Calculated properties

Task: estimate the DFT-r2SCAN result for V2WAl [P4_2/mmc].
Answer: atomic volume 14 A^3/atom

Q: What does DFT-PBEsol give for Rh2MnGa [Fm-3m]?
A: The atomic volume is 13 A^3/atom.

Task: estimate the MS-PBEl result for Hf6SnSi [Pm-3].
Answer: electronic DOS in a window of about ±0.2 eV centered on the Fermi energy 1.163 states/eV per atom

Task: estimate the HLE17 result for CaAsO3 [R-3].
Answer: average electron effective mass 0.42 mₑ

Q: What does SCAN give for Mg2RuCu [P4/mmm] (+3% biaxial strain in the (110) plane, other dimensions held)?
A: The electronic DOS in a window of about ±0.2 eV centered on the Fermi energy is 0.473 states/eV per atom and the mean Fermi velocity ⟨vF⟩ is 4.439 10⁵ m/s.

Q: What does DFT-HSE06 give for Ti3VC2P2 [P-3m1] (+1.2% uniaxial strain along [0001])?
A: The electronic DOS in a window of about ±0.4 eV centered on the Fermi energy is 0.335 states/eV per atom, the E_strained − E_unstrained is 1.951 meV atom⁻¹ and the axial stress under uniaxial loading (tensile positive) is 3.891 GPa.

When GaS (P63/mmc) is measured, the smallest direct gap is 2.92 eV (modulated reflectance at room temperature).
Q: What does HSE06+D3(BJ) give for GaS (gallium(II) sulfide) [Cmcm]?
A: The calculated minimum direct band gap is 2.647 eV and the directionally averaged hole effective mass (harmonic mean) is 0.448 mₑ.

Task: estimate the r2SCAN+rVV10 result for Ge2S3 [Pnma].
Answer: enthalpy of formation -0.3 eV per atom